When Ag2WO4 in Pnnm is calculated with HSE06 hybrid DFT, the theoretical smallest direct gap is 3.33 eV, the theoretical E_gap with SO coupling is 3.32 eV, the volumetric mass density is 7.68 g/cm³ and the decomposition energy ΔE_d (compound minus competing phases) is -3 meV atom⁻¹. Experimentally, Ag2WO4 (Fd-3m) has a band gap of 3.21 eV (powder, diffuse reflectance). Experimentally, Ag2WO4 (high-temperature, Pnn2) has a density of 7.88 g/cm³.
When In2Ge3O2 in #113 is calculated with r2SCAN meta-GGA, the theoretical smallest direct gap is 2.04 eV.